In the lab, unstrained SiC (6H, P63mc) shows a hole mass of 1 m_e. When moissanite-6H (SiC) (-0.8% biaxial strain in the (0001) plane) is calculated with PBE, the hole eff. mass (directional harmonic avg.) is 0.711 m_e, the strain energy per atom is 2.892 meV/atom and the avg. in-plane stress (+ = tension) is -4.789 GPa. We ran PBEsol on Pb2TiSnO6 (Pmm2) and found that its hole eff. mass (directional harmonic avg.) is 0.663 m_e. We ran PBEsol on La2ScAlO6 (I4/m) (+1.5% biaxial strain in the (100) plane, other dimensions held) and found that its hole eff. mass (directional harmonic avg.) is 1.004 m_e, its strain energy per atom is 6.966 meV/atom and its avg. in-plane stress (+ = tension) is 6.448 GPa. We ran WC on SnWO5 (Pm) (remark: doubtful) and found that its hole eff. mass (directional harmonic avg.) is 2.146 m_e. We ran PBEsol on TlLaAsCl (R3m) and found that its hole eff. mass (directional harmonic avg.) is 0.794 m_e. When CdZnW2O8 (P2) (-2% biaxial strain in the (001) plane) is calculated with PBEsol (remark: doubtful), the hole eff. mass (directional harmonic avg.) is 1.378 m_e. We ran PBE on Ga3Sc2InN6 (P3m1) and found that its hole eff. mass (directional harmonic avg.) is 0.616 m_e. We ran PBE+D4 on Cs2CaH2Cl2 (P4/mmm) (remark: doubtful) and found that its hole eff. mass (directional harmonic avg.) is 4.968 m_e. When ordered Ga0.25Al0.75As (Pm) (+0.75% shear strain between [001] and [100]) is calculated with PBE, the hole eff. mass (directional harmonic avg.) is 0.212 m_e, the strain energy per atom is 0.132 meV/atom and the stress in shear is 0.239 GPa. We ran PBEsol on BaCaTi2O6 (Fm-3m) (+0.75% biaxial strain in the (111) plane) (remark: doubtful: the result may have an error that comes from the set-up or the analysis) and found that its hole eff. mass (directional harmonic avg.) is 1.181 m_e. We ran AM05 on ordered Sn0.5Si0.5O2 (P2_1) (+3.6% uniaxial strain along [100]) and found that its hole eff. mass (directional harmonic avg.) is 4.563 m_e. Experiment gives unstrained CsPbBr3 (Pnma) a hole mass of 0.24 m_e (single crystal, angle-resolved photoelectron spectroscopy). We ran PBEsol on cubic CsPbBr3 (Pm-3m) (+2.25% shear strain between [001] and [110]) and found that its hole eff. mass (directional harmonic avg.) is 0.137 m_e, its strain energy per atom is 0.254 meV/atom and its stress in shear is 0.089 GPa. We ran rVV10 on W2MoS6 (P3m1) and found that its hole eff. mass (directional harmonic avg.) is 0.713 m_e. We ran PBEsol on Cs2HgCl4 (P2_1) (-0.8% biaxial strain in the (010) plane) (remark: doubtful) and found that its hole eff. mass (directional harmonic avg.) is 1.429 m_e. When Cd3S2Se (R3) is calculated with r²SCAN, the hole eff. mass (directional harmonic avg.) is 0.358 m_e. When ordered RbBr0.75Cl0.25 (Pm-3m) is calculated with PBE, the hole eff. mass (directional harmonic avg.) is 1.591 m_e, the Voigt–Reuss–Hill shear modulus is 6.61 GPa, the Young's modulus E in the Hill approximation is 16.82 GPa, the stiffness matrix element C11 is 28.03 GPa and the stiffness matrix element C12 is 4.51 GPa.